{"compound": "FeB-type TiSi", "space_group": "Pnma", "method": "PBE", "cell volume per atom [Å3/atom]": 14.9}
{"compound": "zinc-blende Si0.5Ge0.5", "space_group": "F-43m", "method": "PET-OMat-S (machine-learned potential)", "cell volume per atom [Å3/atom]": 22.0}
{"compound": "ordered W0.5Mo0.5Se2", "space_group": "P-6m2", "system": "ε_biax = +2.4% in the (0001) plane", "method": "GFN1-xTB (tight binding)", "cell volume per atom [Å3/atom]": 20.2}
{"compound": "wolframite WNiO4", "system": "AFM, alternating (100) planes", "method": "r2SCAN", "cell volume per atom [Å3/atom]": 10.6, "expt.": "WNiO4 (P2/c): volume = 10.65 Å³/atom (diffraction)"}
{"compound": "Zn3Mg2S4Se", "space_group": "R3m", "method": "PBEsol", "cell volume per atom [Å3/atom]": 21.6}
{"compound": "CoPt2NiAl4", "space_group": "Amm2", "system": "+3% biaxial strain in the (001) plane", "method": "r2SCAN", "cell volume per atom [Å3/atom]": 13.5}
{"compound": "intermetallic TiCo", "space_group": "Pm-3m", "method": "PBEsol", "cell volume per atom [Å3/atom]": 12.7}
{"compound": "intermetallic TaMo2", "space_group": "P-3m1", "method": "PBEsol", "cell volume per atom [Å3/atom]": 16.0}
{"compound": "InB5N4As2", "space_group": "Cm", "method": "rev-vdW-DF2", "remark": "doubtful: the cell's symmetry or starting geometry may have kept it from a lower structure", "cell volume per atom [Å3/atom]": 13.7}
{"compound": "B3 AlP", "system": "ε_biax = -0.8% in the (001) plane", "method": "PBE+D3(BJ)", "cell volume per atom [Å3/atom]": 20.1}
{"compound": "intermetallic Rh3Cu3Al2", "space_group": "R-3m", "method": "PBE", "cell volume per atom [Å3/atom]": 13.6}
{"compound": "hafnium rhodium germanide HfRhGe", "space_group": "P-62m", "method": "PBE", "cell volume per atom [Å3/atom]": 16.7}